DFT results

vdW-DF-cx run on FeCo4 (space group Immm), (001) surface, 12.6 Å film finished: net magnetic moment μ = 1.84 μ_B/atom
SCAN run on BN (space group P-6m2) (remark: doubtful: it includes the strain energy of another functional's geometry) finished: ΔE_f = -1.45 eV atom⁻¹ [expt.: BN (hexagonal, P63/mmc): formation enthalpy = -254.4 kJ/mol (298 K)]
GGA-PBEsol run on FePd (space group P63/mmc), (10-10)-oriented surface, 7.0 Å film finished: electron work function = 5.00 eV
GGA-PBE run on AlMnNiPd (space group P4mm) finished: B_0 = 146 GPa
GGA-PBE run on bcc Mo finished: V/N = 15.8 Å3/atom [expt.: volume = 15.57 Å³/atom (diffraction)]
GGA-PBEsol run on Ru (space group Fm-3m), (110)-oriented surface, 8.0 Å film finished: mean distance to the closest neighbouring atom = 2.540 Å, separation of the film's two opposite outermost atomic planes = 6.350 Å, minimum distance between any two atoms = 2.530 Å
GGA-PBEsol run on Pt2Al3, (10-10) film, about 11 Å thick finished: cell parameter a = 4.213 Å, unit-cell parameter b = 5.184 Å, mean distance to the closest neighbouring atom = 2.481 Å, out-of-plane distance between the outermost atoms = 9.461 Å
r²SCAN run on MnPTe3, Be_P center in a sheet, 1 in 6 (remark: doubtful: it includes the strain energy of another functional's geometry) finished: substitution energy E_sub = -0.68 eV